Simulation summary

| compound | symmetry | lab value | functional | superconducting critical temperature Tc (anisotropic Migdal–Eliashberg) [K] |
|---|---|---|---|---|
| Ca1 P2 Ru2 | I4/mmm, tetragonal | - | anisotropic Eliashberg theory in PBEsol | 0.0 |
| Au1 H1 Pd3 | Pm-3m, cubic | - | anisotropic Eliashberg theory in PBEsol | 0.0 |
| AlB2-type BaGa2 | - | - | anisotropic Eliashberg theory in PBEsol | 2.5 |
| Au1 Bi1 Pb1 | I4mm, tetragonal | - | anisotropic Eliashberg theory in PBEsol | 4.3 |
| SrLa4Cd2 | I4/mmm | - | anisotropic Eliashberg theory in PBEsol | 5.9 |
| Ag3 Hf2 Lu2 Ta1 | P4/mmm, tetragonal | - | anisotropic Eliashberg theory in PBEsol | 2.2 |
| H1 Li1 Pd1 | P4/mmm, tetragonal | - | anisotropic Eliashberg theory in PBEsol | 1.4 |
| Al1 Re2 Si2 | I4/mmm, tetragonal | - | anisotropic Eliashberg theory in PBEsol | 1.2 |
| Hf1 Se1 Ta1 | P4/nmm, tetragonal | - | anisotropic Eliashberg theory in PBEsol | 1.0 |
| Ca1 Sn1 | Cmcm, orthorhombic | - | anisotropic Eliashberg theory in PBEsol | 0.2 |
| B1 Be1 Zr1 | I4_1md, tetragonal | - | anisotropic Eliashberg theory in PBEsol | 1.6 |
| Ba1 Pb2 Ra1 | Amm2, orthorhombic | - | anisotropic Eliashberg theory in PBEsol | 0.0 |
| NaLi2 | Fd-3m | - | anisotropic Eliashberg theory in PBEsol | 0.0 |
| La2In2Te | P63/mmc | - | anisotropic Eliashberg theory in PBEsol | 0.0 |
| Ca1 Cd2 Pd1 | Cmcm, orthorhombic | - | anisotropic Eliashberg theory in PBEsol | 0.0 |
| Nb1 O1 | Pm-3m, cubic | superconducting temperature 1.25 K (NaCl structure) | anisotropic Eliashberg theory in PBEsol | 1.9 |
| Ca2HgGa | Fm-3m | - | anisotropic Eliashberg theory in PBEsol | 0.4 |
| Ba1 In2 Pt1 | Cmcm, orthorhombic | - | anisotropic Eliashberg theory in PBEsol | 0.0 |
| B2 YbZn | Pm-3m, cubic | - | anisotropic Eliashberg theory in PBEsol | 0.0 |
| L12 ScGa3 | - | superconducting temperature 2.1 K (give or take 0.2, by magnetisation, heat capacity and resistivity, on a single crystal) | anisotropic Eliashberg theory in PBEsol | 1.7 |
| P3 Sn1 | R-3m, rhombohedral | - | anisotropic Eliashberg theory in PBEsol | 0.6 |
| Cu1 H2 Rh1 | R-3m, rhombohedral | - | anisotropic Eliashberg theory in PBEsol | 2.7 |
| P1 S1 Sc1 Zr1 | P4/mmm, tetragonal | - | anisotropic Eliashberg theory in PBEsol | 4.8 |
| Au4 Sr1 Tl1 | F-43m, cubic | - | anisotropic Eliashberg theory in PBEsol | 3.9 |
| Hf2Ni | I4/mcm | superconducting temperature 0.87 K (C16) | anisotropic Eliashberg theory in PBEsol | 1.7 |
| LiZnAl6 | Fm-3m | - | anisotropic Eliashberg theory in PBEsol | 1.3 |
| P2 Sr1 Tc2 | I4/mmm, tetragonal | - | anisotropic Eliashberg theory in PBEsol | 3.6 |
| Nb5 W1 | P4/mmm, tetragonal | - | anisotropic Eliashberg theory in PBEsol | 8.3 |
| rock-salt LaSe | Fm-3m | superconducting temperature 1.02 K (NaCl type) | anisotropic Eliashberg theory in PBEsol | 0.1 |
| In3 La1 | Pm-3m, cubic | superconducting temperature 0.71 K (L1_2) | anisotropic Eliashberg theory in PBEsol | 0.6 |
| Tc | P-3m1, trigonal | Tc (hcp, P63/mmc): superconducting temperature 7.78 K | anisotropic Eliashberg theory in PBEsol | 16.1 |
| B1 H1 Zr1 | R-3m, rhombohedral | - | anisotropic Eliashberg theory in PBEsol | 0.0 |